Computed values

PET-OMat-S (machine-learned potential) run on LaAu in Cmcm, -0.5% biaxial strain in the (001) plane finished: lowest optical phonon at the zone centre (negative if imaginary) = 57.90 cm⁻¹
LDA+U run on CdCl2-type NiI2 (remark: not the ground state) finished: net magnetic moment = 0.67 μB/atom
PBE+D3(BJ) run on NaInBr4 in P3m1 finished: volume = 27.6 Å³/atom; vs experiment: NaInBr4 (P212121): volume = 32.80 Å³/atom (diffraction)
MACE-MPA-0 (machine-learned potential) run on ordered Ge1.5Si1.5N4 in R3, +1.2% biaxial strain in the (10-10) plane finished: energy relative to the unstrained cell = 4.028 meV/atom, mean in-plane stress, positive in tension = 4.946 GPa